First-principles data

orthorhombic Al₃Cu₂Pt (space group Fmm2) (under 3 GPa) was studied in r²SCAN, where its lattice parameter a equals 4.617 Å, its unit-cell edge length b equals 8.316 Å, its c lattice constant equals 8.600 Å, its crystal density equals 8.110 g/cc, its ⟨d_NN⟩ equals 2.427 Å and its min. Al–1NN distance equals 2.428 Å.

tetragonal BiO₈V₂Y (space group I4̄m2) (biaxially strained by +1.5% in the (110) plane) was studied in GGA-PBEsol, where its lattice parameter a equals 7.188 Å, its c lattice constant equals 6.423 Å, its crystal density equals 5.286 g/cc, its ⟨d_NN⟩ equals 1.820 Å, its min. V–1NN distance equals 1.715 Å and its largest V–ligand distance in the first coordination shell equals 1.720 Å.

Within GGA-PBE, orthorhombic As₂FeNd₂ (space group Ibam) is found to have a lattice parameter a of 6.231 Å, a unit-cell edge length b of 12.45 Å and a c lattice constant of 6.058 Å.

hexagonal AlBaGe (space group P6̄m2) was studied in GGA-PBE, where its lattice parameter a equals 4.383 Å, its c lattice constant equals 5.170 Å, its crystal density equals 4.574 g/cc, its ⟨d_NN⟩ equals 2.893 Å, its min. Al–1NN distance equals 2.531 Å and its largest Al–ligand distance in the first coordination shell equals 2.531 Å. In experiments on it, a = 4.351, c = 5.14 Å (experimental lattice constant quoted from Evans et al.).

orthorhombic ordered Hf₀.₂₅Ti₀.₇₅Si (space group Pmmm) was studied in GGA-PBE, where its lattice parameter a equals 3.697 Å, its unit-cell edge length b equals 4.365 Å, its c lattice constant equals 7.644 Å, its crystal density equals 5.849 g/cc, its ⟨d_NN⟩ equals 2.639 Å and its min. Ti–1NN distance equals 2.607 Å.

Within GGA-PBEsol, trigonal Co₂NiPt (space group P3m1) is found to have a lattice parameter a of 2.596 Å, a c lattice constant of 8.136 Å, a crystal density of 12.99 g/cc, a ⟨d_NN⟩ of 2.455 Å, a min. Ni–1NN distance of 2.430 Å and a largest Ni–ligand distance in the first coordination shell of 2.657 Å.

Within r²SCAN, orthorhombic Al₅Ti₃ (space group Pmmm) (biaxially strained by +1.5% in the (001) plane) is found to have a lattice parameter a of 3.960 Å, a unit-cell edge length b of 4.080 Å, a c lattice constant of 7.987 Å, a crystal density of 3.584 g/cc, a ⟨d_NN⟩ of 2.761 Å and a min. Ti–1NN distance of 2.731 Å.

Within GGA-PBE, Ca2SeSO6 (space group Pmn21) (+3.6% biaxial strain in the (001) plane) is found to have a lattice parameter a of 8.754 Å, a unit-cell edge length b of 6.894 Å, a c lattice constant of 4.993 Å, a crystal density of 3.165 g/cc, a ⟨d_NN⟩ of 1.788 Å and a min. Se–1NN distance of 1.719 Å.